DFT results

| Formula | Space group | Method | Least direct gap by evGW0 [eV] | experiment |
|---|---|---|---|---|
| orthorhombic magnesium germanium nitride | Pna2<sub>1</sub>, No. 33 | evGW0 from r2SCAN | 4.79 | MgGeN2 (Pna21): band gap = 4.28 eV (film, optical transmittance) |
| NaLiS | P4/nmm, No. 129 | evGW0 from r2SCAN | 5.61 | - |
| CdAlAsSe | R3m, No. 160 | evGW0 from r2SCAN | 2.43 | - |
| TiSn<sub>2</sub>O<sub>4</sub> | P4<sub>2</sub>/mbc, No. 135 | evGW0 from r2SCAN | 2.76 | band gap = 1.5 eV (powder, surface photovoltage spectroscopy) |
| SrGeO3 | Pm-3m | evGW0 from r2SCAN | 3.57 | smallest direct gap = 3.5 eV (cubic perovskite) |
| keatite (silicon(IV) oxide) | - | evGW0 from r2SCAN | 10.00 | SiO2 (P42/mnm): optical gap = 8.75 eV (single crystal, 290 K, optical absorption threshold) |
| β-TaON | P21/c | evGW0 from r2SCAN | 3.36 | smallest direct gap = 2.67 eV (powder, optical) |
| AgAsO<sub>3</sub> | R-3, No. 148 | evGW0 from r2SCAN | 2.76 | - |
| sanmartinite (zinc tungsten oxide) | - | evGW0 from r2SCAN | 4.89 | - |
| In<sub>2</sub>AlN<sub>3</sub> | Cmc2<sub>1</sub>, No. 36 | evGW0 from r2SCAN | 2.34 | - |
| orthorhombic ZnGeN2 | Pna21 | evGW0 from r2SCAN | 3.67 | band gap = 3.3 eV (orthorhombic, direct) |
| La<sub>3</sub>BeScS<sub>7</sub> | P6<sub>3</sub>, No. 173 | evGW0 from r2SCAN | 2.81 | - |
| TiNb<sub>3</sub>O<sub>6</sub> | R-3, No. 148 | evGW0 from r2SCAN | 1.59 | - |
| In<sub>2</sub>GeTe | I-42d, No. 122 | evGW0 from r2SCAN | 0.48 | - |
| BiScO<sub>4</sub> | P2/c, No. 13 | evGW0 from r2SCAN | 3.22 | - |
| baddeleyite-type niobium(V) oxynitride | - | evGW0 from r2SCAN | 2.70 | NbON (P21/c): optical gap = 2.1 eV (at an unstated temperature, on a film) |
| aluminium antimonate | Cmmm, No. 65 | evGW0 from r2SCAN | 5.02 | - |
| K<sub>4</sub>TeO<sub>5</sub> | I4, No. 79 | evGW0 from r2SCAN | 5.05 | - |
| zinc-blende GaAs | F-43m | evGW0 from r2SCAN | 1.52 | band gap = 1.42 eV (298 K, direct) |
| zinc-blende cadmium monosulfide | F-43m, No. 216 | evGW0 from r2SCAN | 2.50 | band gap = 2.42 eV (sphalerite, 298 K) |
| AgCd<sub>2</sub>AlTe<sub>4</sub> | I-42m, No. 121 | evGW0 from r2SCAN | 2.12 | - |
| Cs<sub>2</sub>SiS<sub>3</sub> | C2/m, No. 12 | evGW0 from r2SCAN | 5.54 | - |
| dimorphite (As4S3) | Pnma | evGW0 from r2SCAN | 3.59 | - |
| ordered CuIn<sub>0.5</sub>Ga<sub>0.5</sub>Te<sub>2</sub> | I-4, No. 82 | evGW0 from r2SCAN | 0.99 | CuIn0.5Ga0.5Te2 (alloy, I-42d): band gap = 1.27 eV (film, optical absorption) |